Hf3Ru2 [No. 147]
functional: PBE
length of lattice vector a: 6.951 Å
c lattice constant: 4.753 Å

Ru2TaTi [No. 123]
functional: r²SCAN
V/N: 15 Å^3/atom

CGeSiSn(11-20) surface [No. 160], 7.5 Å thick film
functional: PBEsol
electron affinity (EA): 4.4 eV

As3In5Sb2(100) surface [No. 119], 6.7 Å thick film
functional: PBEsol
remark: doubtful: the gap is so narrow that the bands may be crossed or inverted
calculated smallest direct gap: 0.507 eV
lab value: InAs0.6Sb0.4 (random alloy without CuPt ordering, F-43m): band gap = 0.12 eV (film, 13 K, photoluminescence)

MoSe4W [No. 164], neutral Se vacancy (site 2 of 4), simulation box of 36 atoms
functional: r2SCAN+D3(BJ)
mean radial shift ⟨Δr⟩ of the defect's first neighbours (negative if inward): -0.086 Å
maximum atomic displacement in the host lattice: 0.094 Å

Cd2Hg2MgSe8Zn3 [No. 8]
functional: PBE
enthalpy of formation: -0.6 eV per atom

BrClLi6O2 [No. 123], Mn on the Li site (site 2 of 3), 1/18 substitution
functional: PBE0
remark: doubtful
calculated max. energy gap near E_F: 2.500 eV

GaInSeTe [No. 160], sheet, layer count 3
functional: HSE06
calculated VBM–CBM gap: 0.8 eV

C3Hf2V [No. 71]
functional: PET-OMat-S (machine-learned potential)
bulk modulus B: 241 GPa

post-perovskite CaIrO3
functional: PBEsol
length of lattice vector a: 3.181 Å
cell length b: 9.700 Å
c lattice constant: 7.269 Å
lab value: a = 3.147, b = 9.863, c = 7.299 Å (post-perovskite, Cmcm setting, quoted from earlier work, on the paper's own axes)

GeHfTe4 [No. 36]
functional: r2SCANh
calculated VBM–CBM gap: 0.7 eV
lab value: band gap = 0.6 eV (UV-vis-NIR absorption)

N2SiZn [No. 160]
functional: PET-OMAD-S (machine-learned potential)
enthalpy of formation: -0.6 eV per atom